Relaxed structures from a DFT study of interstitial Cr in BN (F-43m); neutral

They can include metastable forms, forms that only their symmetry keeps from distorting, and reference structures, such as a clean host or a free molecule. Many lattices were held, and may come from another functional.

A supercell with the defect (32 B, 1 Cr and 32 N atoms), relaxed in r2SCAN:
65
Lattice="0 7.2267 0 -7.2267 0 0 0 0 7.2267" pbc="T T T"
B -7.206 3.626 0.024
B -5.402 5.386 0.031
B -1.828 5.399 0.007
B -7.151 6.934 0.298
N -2.707 0.904 0.9
N -4.47 2.742 0.936
N -0.889 2.685 0.891
N -2.709 4.511 0.908
N -4.504 6.325 0.906
N -6.316 4.494 0.957
N -0.993 6.252 0.973
N -6.409 0.735 1.084
B -3.599 1.802 1.801
B -0.016 1.756 1.822
B -5.422 3.613 1.826
B -1.798 3.598 1.799
B -3.612 5.42 1.809
B -5.406 7.198 1.847
B -1.834 7.218 1.823
B -0.004 5.37 1.857
N -4.499 0.907 2.698
N -0.936 0.891 2.722
N -6.322 2.71 2.697
N -2.71 2.712 2.694
N -4.514 4.519 2.714
N -0.908 4.5 2.722
N -6.321 6.275 2.741
N -2.716 6.319 2.717
B -3.596 0.01 3.58
B -5.412 1.838 3.567
B -1.833 1.805 3.576
B -7.22 3.625 3.603
B -3.609 3.627 3.601
B -5.428 5.406 3.621
B -1.804 5.42 3.624
B -0.005 7.194 3.593
N -6.307 0.904 4.385
N -2.721 0.913 4.469
N -4.51 2.734 4.492
N -0.936 2.764 4.46
N -6.322 4.529 4.52
N -2.711 4.531 4.515
N -4.489 6.31 4.493
N -0.899 6.322 4.533
B -5.242 0.112 5.206
B -0.24 1.799 5.283
B -1.84 0.001 5.4
B -3.564 1.857 5.37
B -1.82 3.642 5.421
B -5.403 3.663 5.398
B -3.602 5.429 5.429
B -0.014 5.402 5.469
N -1.073 0.991 6.199
N -4.388 0.966 6.268
N -2.712 2.756 6.31
N -4.488 4.54 6.322
N -0.924 4.498 6.333
N -2.712 6.32 6.322
Cr -6.359 0.882 6.375
N -6.229 2.863 6.36
N -6.404 6.155 6.49
B -5.219 2.065 7.118
B -3.59 0.004 7.225
B -1.827 1.821 7.199
B -3.585 3.652 7.22

A supercell with the defect (108 B, 1 Cr and 108 N atoms), relaxed in r2SCAN:
217
Lattice="0 10.84 0 -10.84 0 0 0 0 10.84" pbc="T T T"
B -7.203 0.001 0.005
B -10.819 3.636 0.015
B -9.024 5.429 0.009
B -5.412 5.43 0.002
B -1.812 5.413 0.006
B -7.218 7.221 0.008
B -3.625 7.214 0.008
B -0.009 7.205 0.023
B -9.025 8.979 0.042
B -5.418 9.027 0.005
B -1.85 8.993 0.018
B -3.618 10.833 0.003
B -10.776 10.533 0.312
N -6.315 0.905 0.909
N -2.722 0.895 0.908
N -8.077 2.745 0.94
N -4.517 2.712 0.905
N -0.89 2.685 0.891
N -9.932 4.532 0.927
N -6.306 4.53 0.909
N -2.71 4.508 0.906
N -8.122 6.319 0.916
N -4.519 6.317 0.91
N -0.912 6.308 0.919
N -6.319 8.124 0.911
N -2.738 8.102 0.918
N -8.121 9.929 0.914
N -4.522 9.93 0.909
N -9.938 8.074 0.958
N -1.008 9.848 0.99
N -10.03 0.718 1.096
B -0.02 1.747 1.833
B -7.21 1.799 1.825
B -3.615 1.801 1.808
B -9.034 3.621 1.825
B -5.413 3.612 1.811
B -1.8 3.596 1.802
B -7.222 5.421 1.815
B -3.614 5.411 1.811
B 0 5.415 1.825
B -9.033 7.202 1.836
B -5.421 7.22 1.814
B -1.821 7.205 1.821
B -7.222 9.027 1.815
B -3.629 9.02 1.819
B -5.417 10.835 1.813
B -1.849 10.821 1.844
B -0.015 8.964 1.876
B -9.023 10.799 1.866
N -8.116 0.894 2.73
N -4.519 0.899 2.714
N -0.94 0.883 2.748
N -9.936 2.693 2.71
N -6.315 2.709 2.717
N -2.711 2.702 2.71
N -8.127 4.517 2.72
N -4.515 4.512 2.713
N -0.904 4.504 2.713
N -9.938 6.307 2.735
N -6.322 6.319 2.717
N -2.717 6.31 2.719
N -8.126 8.118 2.725
N -4.524 8.12 2.72
N -0.92 8.092 2.747
N -6.32 9.93 2.718
N -2.739 9.921 2.736
N -9.938 9.881 2.768
B -9.031 1.799 3.614
B -5.416 1.805 3.613
B -1.821 1.794 3.624
B -7.223 3.613 3.615
B -3.612 3.609 3.61
B -0.001 3.602 3.611
B -9.033 5.415 3.624
B -5.419 5.417 3.616
B -1.81 5.409 3.617
B -7.225 7.222 3.621
B -3.619 7.218 3.621
B -0.005 7.203 3.637
B -9.035 9.006 3.641
B -5.423 9.027 3.62
B -1.822 9.017 3.633
B -7.219 10.834 3.622
B -3.627 10.831 3.624
B -0.011 10.817 3.634
N -9.94 0.895 4.52
N -6.317 0.901 4.514
N -2.725 0.897 4.523
N -8.127 2.712 4.513
N -4.517 2.71 4.511
N -0.909 2.706 4.516
N -9.937 4.515 4.515
N -6.321 4.518 4.516
N -2.713 4.513 4.515
N -8.128 6.32 4.523
N -4.519 6.319 4.521
N -0.909 6.312 4.526
N -9.939 8.107 4.535
N -6.324 8.125 4.523
N -2.719 8.119 4.529
N -8.126 9.927 4.526
N -4.522 9.93 4.523
N -0.916 9.92 4.53
B -7.217 1.811 5.405
B -3.623 1.805 5.409
B -0.005 1.806 5.411
B -9.031 3.624 5.406
B -5.417 3.618 5.413
B -1.81 3.615 5.411
B -7.224 5.424 5.418
B -3.615 5.419 5.42
B -0.003 5.421 5.419
B -9.035 7.218 5.428
B -5.421 7.225 5.424
B -1.812 7.22 5.429
B -7.226 9.028 5.423
B -3.618 9.027 5.427
B -0.005 9.014 5.424
B -9.031 10.833 5.414
B -5.417 10.839 5.412
B -1.82 10.831 5.42
N -8.115 0.911 6.302
N -4.521 0.904 6.307
N -0.918 0.899 6.311
N -9.937 2.732 6.298
N -6.317 2.718 6.31
N -2.725 2.715 6.305
N -8.126 4.527 6.314
N -4.517 4.522 6.318
N -0.908 4.528 6.312
N -9.938 6.326 6.326
N -6.322 6.326 6.324
N -2.714 6.323 6.326
N -8.131 8.126 6.328
N -4.52 8.127 6.328
N -0.907 8.123 6.333
N -9.939 9.918 6.312
N -6.314 9.934 6.315
N -2.716 9.93 6.328
B -7.191 0.008 7.19
B -9.025 1.847 7.175
B -5.406 1.816 7.205
B -1.847 1.807 7.188
B -10.839 3.643 7.198
B -7.217 3.632 7.209
B -3.617 3.622 7.218
B -9.031 5.434 7.219
B -5.418 5.428 7.223
B -1.81 5.427 7.225
B -7.226 7.228 7.229
B -3.615 7.227 7.23
B -0.002 7.227 7.238
B -9.042 9.021 7.224
B -5.419 9.03 7.229
B -1.807 9.028 7.238
B -3.63 10.839 7.213
B -0.006 10.815 7.194
N -9.919 0.911 7.995
N -6.293 0.916 8.101
N -2.75 0.902 8.096
N -8.115 2.737 8.103
N -4.516 2.722 8.117
N -0.943 2.768 8.067
N -9.934 4.541 8.11
N -6.316 4.53 8.122
N -2.72 4.531 8.125
N -8.127 6.33 8.13
N -4.518 6.328 8.13
N -0.908 6.322 8.134
N -9.939 8.131 8.148
N -6.322 8.129 8.133
N -2.715 8.125 8.136
N -8.098 9.921 8.103
N -4.521 9.933 8.128
N -0.902 9.934 8.145
B -8.849 0.119 8.814
B -0.244 1.801 8.897
B -5.412 0.002 9.027
B -3.626 1.815 9.021
B -7.158 1.858 8.986
B -5.404 3.636 9.025
B -1.833 3.641 9.031
B -9.012 3.67 9.002
B -7.212 5.44 9.031
B -3.619 5.428 9.034
B -0.001 5.425 9.034
B -9.031 7.227 9.042
B -5.417 7.229 9.036
B -1.82 7.213 9.044
B -7.217 9.023 9.046
B -3.621 9.025 9.037
B -1.854 10.833 9.018
B -0.023 9.007 9.091
N -1.079 0.987 9.813
N -4.518 0.905 9.934
N -7.995 0.969 9.881
N -6.289 2.742 9.926
N -2.741 2.737 9.931
N -4.517 4.532 9.935
N -0.905 4.519 9.937
N -8.1 4.552 9.931
N -9.937 6.321 9.946
N -6.312 6.33 9.94
N -2.721 6.314 9.942
N -8.118 8.114 9.948
N -4.521 8.124 9.941
N -6.318 9.935 9.937
N -2.731 9.92 9.941
Cr -9.972 0.874 9.995
N -9.84 2.866 9.966
N -0.939 8.092 9.956
N -10.03 9.755 10.12
B -8.827 2.068 10.728
B -5.409 1.814 10.839
B -1.839 1.815 10.819
B -3.622 3.623 10.837
B -7.181 3.659 10.838

A supercell with the defect (32 B, 1 Cr and 32 N atoms), relaxed in HSE06 with r2SCAN's correction to the forces for the k-mesh:
65
Lattice="0 7.1949 0 -7.1949 0 0 0 0 7.1949" pbc="T T T"
B -1.841 1.809 0.016
B -3.589 3.617 0
B -0.019 3.611 0.044
B -5.387 5.344 0.037
B -1.831 5.372 0.016
B -3.579 7.183 0.005
B -7.121 6.895 0.29
N -2.708 0.888 0.916
N -4.48 2.708 0.923
N -0.905 2.673 0.917
N -2.712 4.478 0.914
N -4.491 6.279 0.908
N -6.301 4.455 0.955
N -0.992 6.217 0.98
N -6.371 0.737 1.066
B -0.019 1.746 1.827
B -3.59 1.779 1.801
B -5.41 3.579 1.822
B -1.803 3.579 1.81
B -3.6 5.383 1.808
B -5.38 7.153 1.841
B -1.823 7.179 1.83
B -0.009 5.339 1.853
N -4.472 0.888 2.685
N -0.922 0.878 2.727
N -6.301 2.683 2.697
N -2.707 2.688 2.697
N -4.502 4.478 2.705
N -0.911 4.475 2.725
N -6.294 6.232 2.725
N -2.702 6.278 2.714
B -5.382 1.807 3.557
B -1.813 1.789 3.581
B -7.194 3.598 3.594
B -3.598 3.598 3.594
B -5.401 5.365 3.604
B -1.793 5.395 3.621
B -7.174 7.163 3.593
B -3.572 7.19 3.569
N -6.192 0.84 4.35
N -2.706 0.9 4.464
N -4.499 2.708 4.487
N -0.94 2.742 4.452
N -6.303 4.497 4.506
N -2.705 4.499 4.505
N -4.451 6.243 4.473
N -0.89 6.298 4.531
B -5.195 0.092 5.142
B -1.821 0.021 5.391
B -3.554 1.837 5.357
B -5.397 3.63 5.375
B -1.832 3.623 5.406
B -3.586 5.387 5.409
B -0.245 1.967 5.453
B -0.021 5.37 5.451
N -4.378 0.936 6.246
N -1.073 1.015 6.232
Cr -6.338 0.835 6.31
N -2.718 2.731 6.3
N -6.312 2.811 6.3
N -4.49 4.49 6.304
N -0.941 4.475 6.319
N -2.701 6.287 6.305
N -6.383 6.106 6.465
B -5.233 1.973 7.107

A supercell with the defect (32 B, 1 Cr and 32 N atoms), relaxed in PBEsol with r2SCAN's correction to the forces for the k-mesh:
65
Lattice="0 7.2134 0 -7.2134 0 0 0 0 7.2134" pbc="T T T"
B -7.196 3.608 0.032
B -3.583 3.633 0.004
B -5.396 5.367 0.042
B -1.831 5.378 0.016
B -3.589 7.207 0.01
B -7.142 6.905 0.314
N -2.709 0.891 0.909
N -0.894 2.669 0.899
N -2.711 4.49 0.919
N -4.502 6.302 0.917
N -4.463 2.727 0.955
N -6.311 4.476 0.964
N -1.006 6.226 0.985
N -6.403 0.724 1.088
B -0.021 1.747 1.827
B -3.596 1.789 1.812
B -5.415 3.598 1.833
B -1.799 3.582 1.804
B -3.61 5.4 1.816
B -1.839 7.196 1.829
B -0.01 5.354 1.86
B -5.399 7.175 1.854
N -4.5 0.893 2.709
N -0.942 0.878 2.727
N -6.319 2.695 2.703
N -2.711 2.696 2.702
N -4.514 4.501 2.722
N -0.914 4.481 2.727
N -6.317 6.255 2.746
N -2.72 6.296 2.725
B -5.408 1.827 3.572
B -1.834 1.794 3.581
B -7.212 3.611 3.605
B -3.606 3.611 3.604
B -5.422 5.387 3.625
B -1.807 5.399 3.625
B -3.596 7.212 3.586
B -0.016 7.169 3.593
N -6.318 0.897 4.395
N -2.722 0.898 4.476
N -4.509 2.717 4.496
N -0.942 2.753 4.461
N -6.318 4.51 4.523
N -2.714 4.51 4.518
N -4.489 6.285 4.497
N -0.906 6.295 4.534
B -5.233 0.109 5.209
B -0.244 1.764 5.252
B -3.562 1.845 5.369
B -5.396 3.646 5.397
B -1.818 3.624 5.419
B -3.601 5.407 5.428
B -1.843 7.197 5.399
B -0.019 5.384 5.465
N -1.071 0.969 6.196
N -4.392 0.954 6.272
N -2.711 2.736 6.31
N -4.486 4.519 6.322
N -0.927 4.478 6.333
N -2.716 6.295 6.322
Cr -6.354 0.873 6.377
N -6.216 2.843 6.365
N -6.399 6.14 6.488
B -5.201 2.059 7.112
B -1.825 1.807 7.194
